formula	symmetry	system	method	cell volume per atom [Å3/atom]	experimental value
Al5P2AsSb2	No. 119	-	HSE06	24.3	-
ZrAuGa2	No. 123	at 1.5 GPa	LDA	16.5	-
Ge3S4Te2	No. 156	-	LDA	20.9	-
Al2TeSe4	No. 87	at 1.5 GPa	LDA	23.2	-
SrAgI2Br	C2	-	WC	34.7	-
AgAuSn8	No. 21	+1% biaxial strain in the (100) plane	PET-OMat-S (machine-learned potential)	26.7	-
LT-TiPtGe	-	-	SevenNet-l3i5 (machine-learned potential)	17.9	-
Nb3TiMo4	No. 123	-	PET-OMat-S (machine-learned potential)	16.7	-
ordered GeS0.25Se1.75	No. 156	-	r²SCAN+rVV10	22.6	-
Ta8Al	No. 139	-	MS0	17.4	-
RbLiTeBr6	P312	-	PET-MAD-S 1.6 (machine-learned potential)	36.9	-
Na2YSbSe4	No. 10	-	PBEsol	25.2	-
β-MoB	Cmcm	-	optB88-vdW	10.4	MoB (I41/amd): volume = 10.23 Å³/atom (diffraction)
ScInSe2	No. 194	-	HSE06	25.5	-
Rb3VSe4	No. 217	-	r2SCAN	35.1	-
LaMgPtGe2	No. 119	-	PBEsol	19.6	-
ScAgCr2O8	I-4m2	-	PBEsol	12.2	-
Rh2CdHg3	Cmmm	+3% uniaxial strain along [010]	HISS+SOC	17.8	-
Ir5Pt3	No. 123	-	SevenNet-l3i5 (machine-learned potential)	15.0	-
NbSnSSe3	P3m1	-	HSE06+D3(BJ)	21.3	-
CdBe2S2Se	No. 44	-1.6% uniaxial strain along [100]	r2SCAN	18.1	-
Ba2SrO3	No. 63	at 6 GPa	rigid-ion Morse (force field)	18.0	-
In3AlN2P2	No. 8	-	r2SCAN	18.9	-
Zr2C	No. 164	-	r2SCAN	17.5	-